formula & symmetry & system & functional & result & experimental value \\
\hline
Ni4MnCe & F-43m & - & PBEsol & D(E) averaged from about 0.4 eV below to about 0.4 eV above EF 1.007 states/eV per atom; degree of spin polarisation around EF -37.08 %; largest on-site spin moment 3.794 μ_B & - \\
GaZrSe & P4/nmm & sulfur at the selenium position, 1 out of 8 & HSE06 & D(E) averaged from about 0.4 eV below to about 0.4 eV above EF 0.327 states/eV per atom & - \\
InTi2N MAX phase & - & barium at the titanium position, 1 out of 16 & N12 & D(E) averaged from about 0.4 eV below to about 0.4 eV above EF 0.593 states/eV per atom & - \\
SnAu3Sb2 & I4/mmm & bismuth at the tin position, 1 out of 5 & BEEF-vdW & D(E) averaged from about 0.4 eV below to about 0.4 eV above EF 0.425 states/eV per atom & - \\
Fe3Sr2O3S2 & Pbam & - & PBEsol & D(E) averaged from about 0.4 eV below to about 0.4 eV above EF 0.539 states/eV per atom; degree of spin polarisation around EF -41.98 %; largest on-site spin moment 3.089 μ_B & ordered moment 3.6 μB (for Fe, 2 K, neutron powder diffraction) \\
WNb2Si3C6 & P3m1 & neutral antisite niobium on the tungsten sublattice, supercell of 48 atoms & r²SCAN & D(E) averaged from about 0.4 eV below to about 0.4 eV above EF 0.239 states/eV per atom & - \\
ordered Zr0.25Ti0.75N & Cmmm & oxygen at the nitrogen position (next to 5 Ti and 1 Zr), dopant: O, 12.5% & PBEsol & D(E) averaged from about 0.4 eV below to about 0.4 eV above EF 0.380 states/eV per atom & - \\
Bi5S8 & F-43m & neutral sulfur-site vacancy (4-fold site), supercell of 26 atoms & HSE06 & D(E) averaged from about 0.4 eV below to about 0.4 eV above EF 0.001 states/eV per atom & - \\